Simulation summary

Cu<sub>11</sub>Mn<sub>13</sub>O<sub>32</sub> in C2/m, no. 12 by r2SCAN+U → highest magnetic moment on any atom 3.42 μB, magnetisation μ<sub>0M</sub> 0.77 T, absolute spin polarisation at the Fermi level 100 %, E(lowest non-FM order) − E(FM) -20 meV per magnetic atom
UMoO5 in No. 54 by r2SCAN+U → highest magnetic moment on any atom 0.89 μB, magnetisation μ<sub>0M</sub> 0.00 T, E(lowest non-FM order) − E(FM) -6 meV per magnetic atom
K<sub>2</sub>Ni<sub>3</sub>F<sub>8</sub> in C2/m, no. 12 by r2SCAN+U (remark: the magnetic order is undecided) → highest magnetic moment on any atom 1.75 μB, magnetisation μ<sub>0M</sub> 0.36 T, E(lowest non-FM order) − E(FM) 0.0 meV per magnetic atom
Sc<sub>4</sub>Si<sub>2</sub>N in I4/mmm, no. 139 by r2SCAN (remark: the magnetic order is undecided) → highest magnetic moment on any atom 0.12 μB, magnetisation μ<sub>0M</sub> 0.06 T, absolute spin polarisation at the Fermi level 50 %, E(lowest non-FM order) − E(FM) 3 meV per magnetic atom
Ba7YW8O32 in C2 by B3LYP (remark: the magnetic order is undecided) → highest magnetic moment on any atom 0.29 μB, magnetisation μ<sub>0M</sub> 0.01 T
Ti<sub>2</sub>Ni<sub>3</sub>Ir<sub>3</sub> in Pmmm, no. 47 by r2SCAN+rVV10 → highest magnetic moment on any atom 0.33 μB, magnetisation μ<sub>0M</sub> 0.10 T, absolute spin polarisation at the Fermi level 18 %, E(lowest non-FM order) − E(FM) 4 meV per magnetic atom
Co2Te3O8 in C2/c by r2SCAN+rVV10 → highest magnetic moment on any atom 2.51 μB, magnetisation μ<sub>0M</sub> 0.00 T, E(lowest non-FM order) − E(FM) -29 meV per magnetic atom
DyCr(BO<sub>3</sub>)<sub>2</sub> in R-3, no. 148 by r2SCAN+U (remark: 4f moments left out; the magnetic order is undecided) → highest magnetic moment on any atom 2.48 μB, magnetisation μ<sub>0M</sub> 0.34 T, E(lowest non-FM order) − E(FM) 0.0 meV per magnetic atom
Y<sub>3</sub>CoAl<sub>3</sub> in C2/m, no. 12 by r2SCAN → highest magnetic moment on any atom 1.22 μB, magnetisation μ<sub>0M</sub> 0.00 T, absolute spin polarisation at the Fermi level 0.00 %, E(lowest non-FM order) − E(FM) -13 meV per magnetic atom
BaRhHf<sub>7</sub>O<sub>16</sub> in R3, no. 146 by r2SCAN0 → highest magnetic moment on any atom 2.28 μB, magnetisation μ<sub>0M</sub> 0.11 T
U<sub>4</sub>Ir<sub>7</sub>Ge<sub>6</sub> in Im-3m, no. 229 by r2SCAN → highest magnetic moment on any atom 2.08 μB, magnetisation μ<sub>0M</sub> 0.00 T, absolute spin polarisation at the Fermi level 0.00 %, E(lowest non-FM order) − E(FM) -17 meV per magnetic atom
Hg24Zn7MoSe32 in C2 by r2SCAN+rVV10 → highest magnetic moment on any atom 1.75 μB, magnetisation μ<sub>0M</sub> 0.00 T, absolute spin polarisation at the Fermi level 0.00 %, E(lowest non-FM order) − E(FM) -6 meV per magnetic atom
Zr5Hg3 in I4/mcm by r2SCAN → highest magnetic moment on any atom 0.47 μB, magnetisation μ<sub>0M</sub> 0.21 T, absolute spin polarisation at the Fermi level 3 %, E(lowest non-FM order) − E(FM) 6 meV per magnetic atom
Ti<sub>6</sub>PtZn in Pm-3, no. 200 by r2SCAN → highest magnetic moment on any atom 0.36 μB, magnetisation μ<sub>0M</sub> 0.00 T, absolute spin polarisation at the Fermi level 0.00 %, E(lowest non-FM order) − E(FM) -5 meV per magnetic atom
MnPt in P4/mmm, no. 123 by r2SCAN → highest magnetic moment on any atom 4.05 μB, magnetisation μ<sub>0M</sub> 0.00 T, absolute spin polarisation at the Fermi level 0.00 %, E(lowest non-FM order) − E(FM) -182 meV per magnetic atom; vs observed: ordered moment 4.3 μB (tetragonal, for Mn, 290 K)
CeIr<sub>2</sub>B in I4<sub>1</sub>/amd, no. 141 by r2SCAN → highest magnetic moment on any atom 0.47 μB, magnetisation μ<sub>0M</sub> 0.10 T, absolute spin polarisation at the Fermi level 17 %, E(lowest non-FM order) − E(FM) 5 meV per magnetic atom
Cu<sub>8</sub>Sn<sub>3</sub>VSe<sub>4</sub>S<sub>8</sub> in Cm, no. 8 by r2SCAN (remark: the magnetic order is undecided) → highest magnetic moment on any atom 1.38 μB, magnetisation μ<sub>0M</sub> 0.02 T, absolute spin polarisation at the Fermi level 48 %, E(lowest non-FM order) − E(FM) -7 meV per magnetic atom
Sc<sub>3</sub>Te in Cmcm, no. 63 by r2SCAN (remark: the magnetic order is undecided) → highest magnetic moment on any atom 0.20 μB, magnetisation μ<sub>0M</sub> 0.12 T, absolute spin polarisation at the Fermi level 12 %, E(lowest non-FM order) − E(FM) 2 meV per magnetic atom
HfV<sub>2</sub>O<sub>6</sub> in P4<sub>2</sub>/mnm, no. 136 by r2SCAN+U → highest magnetic moment on any atom 0.84 μB, magnetisation μ<sub>0M</sub> 0.24 T, E(lowest non-FM order) − E(FM) 11 meV per magnetic atom
Al<sub>7</sub>W<sub>12</sub>TcO<sub>48</sub> in P1, no. 1 by r2SCAN (remark: the magnetic order is undecided) → highest magnetic moment on any atom 1.13 μB, magnetisation μ<sub>0M</sub> 0.02 T, E(lowest non-FM order) − E(FM) 0.0 meV per magnetic atom
Mn<sub>2</sub>RhTe<sub>6</sub> in C2/m, no. 12 by r2SCAN+rVV10 (remark: the magnetic order is undecided) → highest magnetic moment on any atom 3.62 μB, magnetisation μ<sub>0M</sub> 0.00 T, absolute spin polarisation at the Fermi level 0.00 %, E(lowest non-FM order) − E(FM) -2 meV per magnetic atom
Lu<sub>3</sub>Fe<sub>2</sub>Ge<sub>7</sub> in Cmmm, no. 65 by r2SCAN → highest magnetic moment on any atom 1.37 μB, magnetisation μ<sub>0M</sub> 0.00 T, absolute spin polarisation at the Fermi level 0.00 %, E(lowest non-FM order) − E(FM) -25 meV per magnetic atom
HfNi<sub>15</sub>Ge<sub>4</sub> in P4/mmm, no. 123 by r2SCAN (remark: the magnetic order is undecided) → highest magnetic moment on any atom 0.06 μB, magnetisation μ<sub>0M</sub> 0.02 T, absolute spin polarisation at the Fermi level 25 %, E(lowest non-FM order) − E(FM) 0.0 meV per magnetic atom
antipovite (Cu<sub>5</sub>O<sub>2</sub>(PO<sub>4</sub>)<sub>2</sub>) by r2SCAN → highest magnetic moment on any atom 0.65 μB, magnetisation μ<sub>0M</sub> 0.00 T, E(lowest non-FM order) − E(FM) -25 meV per magnetic atom
A15 Nb<sub>3</sub>Au by r2SCAN (remark: the magnetic order is undecided) → highest magnetic moment on any atom 0.14 μB, magnetisation μ<sub>0M</sub> 0.11 T, absolute spin polarisation at the Fermi level 14 %, E(lowest non-FM order) − E(FM) 2 meV per magnetic atom
GdBiSe3 in Pnma by r2SCAN+rVV10 → highest magnetic moment on any atom 7.01 μB, magnetisation μ<sub>0M</sub> 0.00 T, E(lowest non-FM order) − E(FM) -1 meV per magnetic atom
Tl<sub>3</sub>Ca<sub>4</sub>O<sub>9</sub> in C2/m, no. 12 by r2SCAN+rVV10 → highest magnetic moment on any atom 0.15 μB, magnetisation μ<sub>0M</sub> 0.05 T, absolute spin polarisation at the Fermi level 91 %, E(lowest non-FM order) − E(FM) 7 meV per magnetic atom
Ca<sub>2</sub>BiCrO<sub>6</sub> in Cmc2<sub>1</sub>, no. 36 by r2SCAN (remark: the magnetic order is undecided) → highest magnetic moment on any atom 0.77 μB, magnetisation μ<sub>0M</sub> 0.08 T, E(lowest non-FM order) − E(FM) 0.0 meV per magnetic atom
FeZn<sub>6</sub> in C2/m, no. 12 by r2SCAN → highest magnetic moment on any atom 2.67 μB, magnetisation μ<sub>0M</sub> 0.26 T, absolute spin polarisation at the Fermi level 38 %, E(lowest non-FM order) − E(FM) 10 meV per magnetic atom
Cr2TeO6 in P42/mnm by r2SCAN+U+rVV10 → highest magnetic moment on any atom 2.39 μB, magnetisation μ<sub>0M</sub> 0.00 T, E(lowest non-FM order) − E(FM) -26 meV per magnetic atom; vs observed: ordered moment 2.45 μB (powder, for Cr, 4.2 K, neutron diffraction)
Ba<sub>2</sub>La<sub>2</sub>Co<sub>4</sub>O<sub>11</sub> in Pmmm, no. 47 by HSE06 → highest magnetic moment on any atom 2.97 μB, magnetisation μ<sub>0M</sub> 0.00 T
DyFeSi in P4/nmm, no. 129 by r2SCAN (remark: 4f moments left out) → highest magnetic moment on any atom 2.35 μB, magnetisation μ<sub>0M</sub> 0.00 T, absolute spin polarisation at the Fermi level 0.00 %, E(lowest non-FM order) − E(FM) -13 meV per magnetic atom; vs observed: saturation moment per atom 1.73 μB (PbFCl type)